In₄O₉Sr₃ (R32) was studied in SevenNet-l3i5 (machine-learned potential), where its enthalpy of formation equals -2.0 eV per atom. Al₂NiRu₂ (I4mm) was studied in PET-OMat-S (machine-learned potential), where its enthalpy of formation equals -0.4 eV per atom. Within GGA-PBEsol, LaSc3As4S4 (Pm) is found to have an enthalpy of formation of -1.4 eV per atom. Within MS1, BC₂Ca₃La₆Sn₃ (C2/m) (remark: doubtful: it includes the strain energy of another functional's geometry) is found to have an enthalpy of formation of -0.4 eV per atom. BaGePd₃ (I4mm) was studied in optB88-vdW (remark: doubtful: it includes the strain energy of another functional's geometry), where its enthalpy of formation equals -0.6 eV per atom. Within DFT-LDA, AlB2-type B₂Sc (P6/mmm) is found to have an enthalpy of formation of -0.9 eV per atom. Experimentally, B2Sc (P6/mmm) has a formation enthalpy of -307 kJ/mol (298 K, solute-solvent drop calorimetry). S₅Se₃Ta₄ (R3m) was studied in PET-MAD-S 1.6 (machine-learned potential) (remark: doubtful: it includes the strain energy of another functional's geometry), where its enthalpy of formation equals -1.1 eV per atom. AgAlSe₂ (Pna2₁) was studied in MACE-MPA-0 (machine-learned potential), where its enthalpy of formation equals -0.6 eV per atom. Within r²SCAN, HPSe₅Zn₂ (P-1) is found to have an enthalpy of formation of -0.4 eV per atom. Within HSE, AlC₃Hf₅Ta (P3m1) (remark: doubtful: it includes the strain energy of another functional's geometry) is found to have an enthalpy of formation of -0.6 eV per atom. Sr2RuRhO6 (R-3) was studied in HSE (remark: doubtful: it includes the strain energy of another functional's geometry), where its enthalpy of formation equals -1.9 eV per atom. Within WC, Ca₂GaIrO₆ (C2/m) (remark: doubtful: it includes the strain energy of another functional's geometry) is found to have an enthalpy of formation of -2.0 eV per atom.